Task: estimate the r2SCAN meta-GGA result for tetragonal SmCo2B2 (I4/mmm, No. 139).
Answer: cell volume per atom 12.3 Å3/atom

Q: What does DFT (PBE) give for trigonal HfMo3N4 (P-3m1, No. 164)?
A: The cell volume per atom is 10.5 Å3/atom.

In experiments on NdIr4B4 (P42/n), the volume is 12.81 Å³/atom (diffraction).
Q: What does r2SCAN+rVV10 give for tetragonal NdIr4B4 (P42/n, No. 86)?
A: The cell volume per atom is 12.8 Å3/atom.

Q: What does r2SCAN meta-GGA give for Ta2NiH (I4/mcm)?
A: The cell volume per atom is 12.2 Å3/atom.

Task: estimate the r2SCAN+rVV10 result for tetragonal LiMg2AlTe4 (I-4, No. 82).
Answer: cell volume per atom 31.4 Å3/atom

Task: estimate the r2SCAN meta-GGA result for orthorhombic cesium trifluoride (Cmcm, No. 63).
Answer: cell volume per atom 19.4 Å3/atom

Q: What does r2SCAN meta-GGA give for rhombohedral lead uranate (R-3m, No. 166)?
A: The cell volume per atom is 14.1 Å3/atom.

In experiments on CuCrS2 (R3m), the volume is 16.20 Å³/atom (4 K, diffraction).
Task: estimate the r2SCAN meta-GGA result for rhombohedral copper chromium disulfide (R3m, No. 160).
Answer: cell volume per atom 16.3 Å3/atom

Task: estimate the r2SCAN meta-GGA result for hexagonal KAlTiO4 (P63, No. 173).
Answer: cell volume per atom 16.2 Å3/atom

Q: What does r2SCAN meta-GGA give for UMoCo2 (P2221)?
A: The cell volume per atom is 14.0 Å3/atom.

Q: What does r2SCAN+rVV10 give for monoclinic Rb2MgGeS4 (C2, No. 5)?
A: The cell volume per atom is 28.6 Å3/atom.

Task: estimate the r2SCAN meta-GGA result for monoclinic K4ZnO2(O2) (C2/m, No. 12).
Answer: cell volume per atom 19.2 Å3/atom

Task: estimate the r2SCAN meta-GGA result for ScTcC2 (R-3m).
Answer: cell volume per atom 10.8 Å3/atom

Q: What does r2SCAN+rVV10 give for cubic Sr2HgSn (Fm-3m, No. 225)?
A: The cell volume per atom is 32.0 Å3/atom.

Task: estimate the DFT (PBEsol) result for tetragonal HfTiSi (I4/mmm, No. 139).
Answer: cell volume per atom 16.7 Å3/atom

Task: estimate the r2SCAN meta-GGA result for tetragonal LiLaBi2 (P4/nmm, No. 129).
Answer: cell volume per atom 28.6 Å3/atom